{"formula": "BaSr2Zr3O9", "sg": "P4/mmm", "xc": "AM05", "mean atomic volume [A^3/atom]": 14.3}
{"formula": "SnBi5", "sg": "P-62m", "xc": "PBEsol", "mean atomic volume [A^3/atom]": 29.6}
{"formula": "InAlP2", "sg": "P-4m2", "xc": "LDA", "mean atomic volume [A^3/atom]": 22.2}
{"formula": "HfTiO4", "sg": "P-421m", "case": "-2.4% biaxial strain in the (110) plane", "xc": "PET-OMat-S+D3(BJ) (machine-learned potential)", "mean atomic volume [A^3/atom]": 11.1}
{"formula": "CoNi6Cu", "sg": "P4/mmm", "xc": "EAM (force field)", "mean atomic volume [A^3/atom]": 11.0}
{"formula": "Ti2HgC2", "sg": "P4mm", "xc": "PBE", "mean atomic volume [A^3/atom]": 17.2}
{"formula": "rutile MgF2", "sg": "P4_2/mnm", "case": "-1.6% biaxial strain in the (001) plane", "measured": "unstrained MgF2 (P42/mnm): volume 10.73 Å³/atom (diffraction)", "xc": "CHGNet 0.3.0 (machine-learned potential)", "mean atomic volume [A^3/atom]": 11.1}
{"formula": "In6AlN7", "sg": "C2/m", "xc": "PBE", "mean atomic volume [A^3/atom]": 12.4}
{"formula": "PdNi6Al", "sg": "P4/mmm", "case": "+1.6% biaxial strain in the (001) plane", "xc": "PBEsol", "mean atomic volume [A^3/atom]": 11.3}
{"formula": "TiHf2NbO8", "sg": "Cmmm", "case": "+2.4% biaxial strain in the (001) plane", "xc": "MACE-MPA-0 (machine-learned potential)", "mean atomic volume [A^3/atom]": 12.6}
{"formula": "gamma-Si3N4", "sg": "Fd-3m", "case": "+1% biaxial strain in the (001) plane", "measured": "unstrained Si3N4 (P63/m): volume 10.39 Å³/atom (200 K, diffraction)", "xc": "CHGNet 0.3.0 (machine-learned potential)", "mean atomic volume [A^3/atom]": 8.5}
{"formula": "Te", "sg": "Pm-3m", "case": "at 4.5 GPa", "measured": "Te (P3121) at ambient pressure: volume 34.00 Å³/atom (diffraction)", "xc": "r²SCAN", "mean atomic volume [A^3/atom]": 30.2}
{"formula": "ordered Sc0.25In0.75N", "sg": "Pm-3m", "xc": "PBE", "mean atomic volume [A^3/atom]": 12.7}
{"formula": "ZnSnO2", "sg": "P4mm", "case": "at 2 GPa", "xc": "rev-vdW-DF2", "mean atomic volume [A^3/atom]": 15.9}
{"formula": "CuZnAs", "sg": "F-43m", "xc": "PBEsol", "mean atomic volume [A^3/atom]": 16.4}
{"formula": "Li2HfWO6", "sg": "R3", "case": "-1.5% uniaxial strain along [0001]", "xc": "PBE", "mean atomic volume [A^3/atom]": 10.8}